First-principles data

A15 niobium-germanium by DFT-PBEsol → average volume per atom 17 Å^3/atom [expt.: volume = 17.25 Å³/atom (diffraction)]
chalcopyrite zinc silicon arsenide by PET-OMat-S (machine-learned potential) → average volume per atom 22 Å^3/atom
RhIrW2 (Pmma), superlattice with 1/1 periodicity by DFT-PBEsol → average volume per atom 15 Å^3/atom
dititanium carbide (I4_1/amd) by BEEF-vdW → average volume per atom 13 Å^3/atom
Bi4InAlSr2 (P4/mmm), superlattice with 1/1 periodicity by PET-MAD-S 1.6 (machine-learned potential) → average volume per atom 30 Å^3/atom
aluminum monoselenide (Fm-3m) by MACE-MPA-0 (machine-learned potential) → average volume per atom 20 Å^3/atom
TiMo (Pmma), 2 + 2 superlattice by DFT-r2SCAN → average volume per atom 16 Å^3/atom
Zn2GdGe2 (I4/mmm) by DFT-PBEsol → average volume per atom 18 Å^3/atom
Sn2AuAgPd4 (P4/nmm), superlattice with 2/2 periodicity by PET-MAD-S 1.6 (machine-learned potential) → average volume per atom 17 Å^3/atom
Mg3Pt (Pm-3m) by DFT-HSE06 → average volume per atom 18 Å^3/atom [expt.: Mg3Pt (P63/mmc): volume = 18.87 Å³/atom (diffraction)]
Sc2HfZrN4 (P4/mmm), 1 + 1 superlattice by r2SCAN-L → average volume per atom 12 Å^3/atom
Mn2Co2Pt2AlGa (P-4m2), 1 + 1 superlattice by PET-OMat-S (machine-learned potential) → average volume per atom 13 Å^3/atom